DFT results

crystal & space group & system & theory & remark & result & experimental value \\
\hline
SrPbTi2O6 & P4/mmm & -1% biaxial strain in the (001) plane & GGA-PBEsol & doubtful & electron effective mass 0.58 m_e & - \\
RuNi2Pb & Fm-3m & - & MS2 & - & calculated band gap 0.00 eV & - \\
Ag2GeS3 & Cc & - & r²SCAN & - & calculated smallest direct gap 0.878 eV & Ag2GeS3 (Cmc21): smallest direct gap 2.13 eV (powder, UV-vis diffuse reflectance) \\
ScAl3N4 & Cm & Cm order with 46% unlike pairs & GGA-PBE & - & calculated band gap 3.63 eV & - \\
MAX-phase Mo2GaC & - & - & revTPSS & - & volume 13.1 Å³/atom & - \\
MgAl2O4 & R3m & - & PET-MAD-S 1.6 (machine-learned potential) & - & volume 9.4 Å³/atom & MgAl2O4 (Fd-3m): volume 9.87 Å³/atom (diffraction) \\
SnSiO4 & F-43m & at 1.5 GPa & B3LYP & - & calculated band gap 5.22 eV & - \\
TiNbMo2N4 & Cm & - & MACE-MPA-0 (machine-learned potential) & - & formation energy -0.80 eV/atom & - \\
PdIn & P-6m2 & - & r²SCAN & - & volume 18.3 Å³/atom & - \\
SnGe2SiO8 & Pm & - & GGA-PBEsol & - & volume 9.7 Å³/atom & - \\
germanium selenide & - & 2D sheet, -1.5% biaxial strain in its plane & HSE06 & - & calculated band gap 1.01 eV & - \\
CsCl-type InRh & Pm-3m & - & MACE-MPA-0 (machine-learned potential) & - & longitudinal speed of sound in a polycrystal 4.385 km/s; transverse speed of sound in a polycrystal 2.096 km/s; elastic Debye temperature 273.0 K & - \\
Ge4HfSnO8 & P2/m & - & r²SCAN & - & hole mass (harmonic mean over directions) 1.316 m_e & - \\
Ga2Al3Sb5 & Imm2 & -1.5% biaxial strain in the (100) plane & r²SCAN & - & calculated band gap 0.98 eV & - \\
MgAl & Fd-3m & - & EAM (force field) & - & volume 19.3 Å³/atom & - \\
bismuth scandate & Pnma & +3% uniaxial strain along [100] & WC & - & calculated band gap 2.76 eV & - \\